Calculated properties

Ge3SSeTe [P3m1], (11-20) surface, 7.9 Å film / DFT-r2SCAN / VBM depth below vacuum: 4.9 eV
β-silver(I) telluride [P2_1/c, no. 14], (010) surface plane, slab thickness = 6.8 Å / r²SCAN+D4 / VBM depth below vacuum: 5.0 eV
Hg1 Pb1 Se1 Te1 [P6_3mc, no. 186], 2D sheet, 1 ML / PBE+D3(BJ) (remark: doubtful) / VBM depth below vacuum: 5.7 eV
Al5 As3 P2 [I-4m2, no. 119], (100) surface plane, slab thickness = 5.9 Å / r²SCAN+D4 / VBM depth below vacuum: 5.7 eV
Ag1 Bi2 Br1 S3 [P2_1/m, no. 11], (010) surface plane, slab thickness = 6.0 Å / HSE06@PBE / VBM depth below vacuum: 6.2 eV
WSSe [R3m], sheet, 2 layers / rSCAN (remark: doubtful) / VBM depth below vacuum: 5.9 eV
B1 Ga1 P2 [P3m1, no. 156], (11-20) surface plane, slab thickness = 3.5 Å / DFT (LDA) / VBM depth below vacuum: 5.7 eV
S2 Se2 Si1 Sn1 [Pm, no. 6], 2D sheet, 1 ML / DFT-HSE06 (remark: doubtful) / VBM depth below vacuum: 6.2 eV
BiSeCl [Pnma], (001) surface, 7.5 Å film / AM05 / VBM depth below vacuum: 5.8 eV
Ba2 S3 [I4_1md, no. 109], (110) surface plane, slab thickness = 6.2 Å / optB88-vdW / VBM depth below vacuum: 4.1 eV
Ga1 In1 S2 [P-3m1, no. 164], 2D sheet, 3-layer / r²SCAN+D4 (remark: doubtful) / VBM depth below vacuum: 6.4 eV
O4 Pb3 Sn1 [Pm, no. 6], 2D sheet, 1 ML / DFT-r2SCAN (remark: doubtful) / VBM depth below vacuum: 5.2 eV
As1 Ge1 P1 Zn1 [R3m, no. 160], (11-20) surface plane, slab thickness = 8.0 Å / WC / VBM depth below vacuum: 4.9 eV
zinc-blende CdTe [F-43m], (110) surface, 6.9 Å film / vdW-DF / VBM depth below vacuum: 5.2 eV [experiment: ionisation energy 5.8 eV ((110) face)]
Bi1 Ge1 Sb1 Te4 [R3m, no. 160], 2D sheet, 1 ML / r²SCAN+rVV10 (remark: doubtful) / VBM depth below vacuum: 5.4 eV
thortveitite-type indium germanate, (110) surface plane, slab thickness = 10.6 Å / optB86b-vdW / VBM depth below vacuum: 7.6 eV
Cd1 O4 Zn3 [P3m1, no. 156], (11-20) surface plane, slab thickness = 4.9 Å / DFT-PBEsol / VBM depth below vacuum: 5.9 eV
Si3N4 (silicon nitride), (0001) slab, ≈7 Å thick, N → P substitution at the outermost N sites / PBE+D3(BJ) / VBM depth below vacuum: 5.8 eV
CsCl-type CsI [Pm-3m], (110) surface, 16.5 Å film / DFT-PBE / VBM depth below vacuum: 4.9 eV [experiment: CsI (Pm-3m): ionisation energy 6.4 eV (photoemission threshold)]
InAlN2 [P3m1], (11-20) surface, 6.6 Å film / DFT-PBEsol / VBM depth below vacuum: 5.4 eV
Al1 Ga1 P1 Sb1 [R3m, no. 160], (11-20) surface plane, slab thickness = 4.1 Å / DFT-PBE / VBM depth below vacuum: 5.2 eV
Ge3 Si2 Sn1 [P3m1, no. 156], (11-20) surface plane, film thickness: 6.1 Å, termination: H / DFT-PBEsol / VBM depth below vacuum: 4.7 eV
3R-molybdenum ditelluride, 2D sheet, 3-layer / PW91 (remark: doubtful) / VBM depth below vacuum: 4.7 eV [experiment: MoTe2 (P63/mmc): ionisation energy 4.9 eV ((0001) face, photoemission)]
BAs [Fmm2], sheet, 1 layer / DFT-r2SCAN / VBM depth below vacuum: 5.2 eV